Calculated properties

Calculations on tetragonal Y<sub>2</sub>O<sub>2</sub>Te (space group I4/mmm) with DFT-PBEsol yield a lattice constant a of 3.889 Å, a lattice constant c of 12.30 Å, a density of 6.022 g/cm³, a mean distance to the nearest neighbour of 2.459 Å and a mean distance from Te to its 22 nearest neighbours of 3.644 Å.

Calculations on a ruthenium substitutional on iridium in orthorhombic IrPtSi<sub>2</sub> (space group Pmn2<sub>1</sub>) (dopant: Ru, 12.5%) with DFT-r2SCAN yield a lattice constant a of 3.511 Å, a lattice constant b of 5.455 Å, a lattice constant c of 6.081 Å, a mean distance from the doped site to its 10 nearest neighbours of 2.642 Å and a change in volume per atom of -0.257 %.

With DFT-PBE, we obtain for delafossite PtCoO<sub>2</sub> a lattice constant a of 2.853 Å and a lattice constant c of 17.93 Å. Experimentally, it has a = 2.82, c = 17.8 Å (delafossite).

With DFT-PBE, we obtain for S substituting for As in ScAlAs2 (space group R-3m) (7.14% S) a lattice constant a of 3.794 Å, a lattice constant c of 18.89 Å, a mean distance from the doped site to its 6 nearest neighbours of 2.737 Å and a change in volume per atom of -0.376 %.

Calculations on tetragonal Ti<sub>2</sub>ReB<sub>2</sub> (space group P4/mbm) with DFT-r2SCAN yield a lattice constant a of 5.932 Å and a lattice constant c of 3.173 Å. Experimentally, it has a = 5.898, c = 3.189 Å (diffraction).

Calculations on monoclinic Co<sub>3</sub>PdGe<sub>4</sub> (space group C2/m) with DFT-PBE yield a lattice constant a of 11.83 Å, a lattice constant b of 3.845 Å, a lattice constant c of 5.102 Å, a density of 8.395 g/cm³, a mean distance to the nearest neighbour of 2.435 Å and a β of the conventional cell of 101.9 °.

With DFT-PBEsol, we obtain for TaMoN2 (space group P-3m1) a lattice constant a of 2.867 Å, a lattice constant c of 5.728 Å, a density of 12.42 g/cm³, a mean distance to the nearest neighbour of 2.184 Å and a shortest distance between two atoms of 2.179 Å.

With DFT-PBEsol, we obtain for monoclinic YSc<sub>3</sub>InN<sub>5</sub> (space group Cm) a lattice constant a of 10.78 Å, a lattice constant b of 3.255 Å and a lattice constant c of 7.929 Å.

Calculations on an aluminum substitutional on cadmium (site 2 of 3) in trigonal CdZnO<sub>2</sub> (space group P3m1) (substituted fraction x = 1/12) with DFT-PBE yield a lattice constant a of 3.428 Å, a lattice constant c of 16.82 Å, a mean distance from the doped site to its 4 nearest neighbours of 1.810 Å and a change in volume per atom of -1.621 %.

Calculations on a slab cut parallel to the (010) plane of PtNiSi<sub>2</sub> (with a thickness of about 11 Å, orientation given in the ordered crystal's own axes) with DFT-PBEsol yield a lattice constant a of 3.497 Å, a lattice constant b of 5.759 Å, a mean distance to the nearest neighbour of 2.329 Å and a height between the outermost atoms of 9.564 Å.

With DFT-r2SCAN, we obtain for a lead substitutional on indium in orthorhombic InS (space group Pnnm) (dopant: Pb, 25%) a lattice constant a of 4.102 Å, a lattice constant b of 11.75 Å, a lattice constant c of 4.014 Å, a mean distance from the doped site to its 4 nearest neighbours of 2.851 Å and a change in volume per atom of -2.715 %.

With DFT-PBE, we obtain for monoclinic IrPt<sub>3</sub>GeSi<sub>3</sub> (space group Pm) a lattice constant a of 5.612 Å, a lattice constant b of 3.633 Å, a lattice constant c of 6.065 Å and a β of the conventional cell of 90.42 °.

With rev-vdW-DF2, we obtain for monoclinic CdMnCl<sub>4</sub> (space group P2/m) a lattice constant a of 6.200 Å, a lattice constant b of 3.754 Å, a lattice constant c of 6.540 Å, a density of 3.599 g/cm³, a mean distance to the nearest neighbour of 2.557 Å and a β of the conventional cell of 110.4 °.

Calculations on a tin substitutional on titanium in rhombohedral ZrTiN<sub>2</sub> (space group R-3m) (substituted fraction x = 1/7) with DFT-PBE yield a lattice constant a of 3.170 Å, a lattice constant c of 15.40 Å, a mean distance from the doped site to its 6 nearest neighbours of 2.213 Å and a change in volume per atom of 2.543 %.

Calculations on Ta substituting for V in VNiSi (space group F-43m) (1 in 8) with DFT-PBE yield a lattice constant a of 5.512 Å, a mean distance from the doped site to its 4 nearest neighbours of 2.401 Å and a change in volume per atom of 1.681 %.

Calculations on Si substituting for Al in calcite-type AlBO3 (space group R-3c) (1 in 8) with DFT-r2SCAN yield a lattice constant a of 4.480 Å, a lattice constant c of 13.86 Å, a mean distance from the doped site to its 6 nearest neighbours of 1.993 Å and a change in volume per atom of 1.444 %.